Calculated properties

* monoclinic InSn2S4 [P21/m]: r2SCAN+rVV10 volume 23.2 Å³ per atom
* rhombohedral SbSiTe3(0001) surface [R-3], against: water: HSE06, as a correction to r2SCAN+rVV10 ionisation energy by HSE06 4.84 eV, electron affinity by HSE06 3.92 eV
* orthorhombic ordered Sn0.75Ge0.25O2 [Immm], Ag in an interstitial position (Ag_i): r2SCAN, against HSE06's band edges defect's deepest level, from the nearer band edge 1.36 eV
* Ba2Cu2HfSe5 [C2/m]: DFT (r2SCAN) density 6.45 g/cm³, energy above competing phases -3 meV/atom, cohesive energy 4.59 eV/atom
* trigonal Lu8Y7BiO24(11-20) surface [P-3m1]: DFT (r2SCAN) surface energy 1.31 J/m²
* InGa15N16 [Im-3m]: r2SCANh volume 9.5 Å³ per atom
* Ba4Mo3O10 [P21], no spin: DFT (r2SCAN) volume 15.3 Å³ per atom
* trigonal Ca2GdO3(10-12) surface [P-3m1]: DFT (r2SCAN) surface energy 0.77 J/m²
* HfTiN2 [R-3m], (10-14) surface: DFT (r2SCAN) adsorption energy of O by r2SCAN -1.287 eV
* rhombohedral Li3AgZn(01-15) surface [R3m]: DFT (r2SCAN) surface energy 0.76 J/m²
* orthorhombic AgC4N3 (silver tricyanomethanide) [Ima2], (0 1 0) slab: HSE06, as a correction to r2SCAN+rVV10 ionisation energy by HSE06 at the most stable face 6.73 eV, electron affinity by HSE06 1.90 eV
* monoclinic Sc5TaN6 [C2/m], Cl in an interstitial position (Cl_i): DFT (r2SCAN) change of the cell's net moment with one Cl atom added 0.00 μB
* triclinic CsKGeS2 [P-1]: r2SCAN+rVV10 formation energy -1.03 eV per atom
* hafnon (hafnium silicate): DFT (r2SCAN) shear modulus 114 GPa, Young's modulus 296 GPa; vs measured: Young's modulus = 297 GPa (powder, nanoindentation)
* orthorhombic Sc4NiGe8(0 1 3) surface [Pmm2], NM calculation: DFT (r2SCAN) surface energy 1.08 J/m²
* triclinic Ba3Mg8Sb(PO4)8 [P-1]: r2SCAN0 (remark: the magnetic order is undecided) magnetic moment 0.02 μB per atom
* Y16NiW7O48 [P1]: DFT (r2SCAN) volume 12.9 Å³ per atom
* Pd2GaTe [Pmc21]: DFT (r2SCAN) density 9.04 g/cm³, energy above competing phases 111 meV/atom, cohesive energy 3.75 eV/atom, states at Fermi level 0.43 per eV per atom
* orthorhombic Ba2GeN [Pnma]: DFT (r2SCAN) (remark: the magnetic order is undecided) magnetic moment 0.08 μB per atom
* monoclinic HfSi2O6 [C2/c], element: O, face: (1 0 0): DFT (r2SCAN) energy of a vacancy of O in a face 5.72 eV
* cubic Hf4BN3 [Pm-3m]: DFT (r2SCAN) mean linear thermal expansion at 300 K in the full quasi-harmonic approximation by r2SCAN 6.9 10⁻⁶/K, share of the positive part of the expansion at 300 K that modes with a negative Grüneisen parameter cancel, by r2SCAN 0.00 %
* Zr5Sn3 [P63/mcm]: DFT (LDA) shear modulus 61 GPa, Young's modulus 157 GPa
* trigonal PdF3 (palladium trifluoride) [P321]: DFT (r2SCAN) shear modulus 16 GPa, Young's modulus 40 GPa
* CsCl-type LiAg [Pm-3m], pH: 7: a Pourbaix diagram (r2SCAN, with tabulated energies of ions and oxides) driving force to decompose in water at pH 7 and 1.23 V 2.13 eV per atom, share of its atoms other than O and H that dissolve or leave as gas at pH 7 and 1.23 V 100 %, volume of the solids with oxygen that it turns into at pH 7 and 1.23 V, over its own 0.0
* rhombohedral La6WO12 [R-3]: DFT-PBEsol volume 15.7 Å³ per atom
* Fe3GaGe2 [P6/mmm]: DFT (r2SCAN) mean energy of a set of vacancies 1.84 eV
* LiTa3O8 [Cmmm]: hybrid DFT (HSE06) magnetic moment 0.00 μB per atom
* CuAu6Al2 [Fmmm], (131) surface: r2SCAN+rVV10 (remark: perhaps lowered by a distortion) surface energy 1.30 J/m²
* HgGa4As4S [I-4]: DFT (r2SCAN) formation energy -0.37 eV per atom
* triclinic Ca16AlMo15O48 [P-1]: r2SCAN+U density 5.02 g/cm³, energy above competing phases 10 meV/atom
* orthorhombic Zr4N [Cmce], dilute Cr solute: DFT-PBEsol heat of solution of Cr 1.70 eV, heat of solution of Cr at saturation 1.76 eV, change of volume by one atom of Cr -8.9 Å³
* hexagonal Zr6FeTe2 [P-62m]: DFT (r2SCAN) formation energy -0.55 eV per atom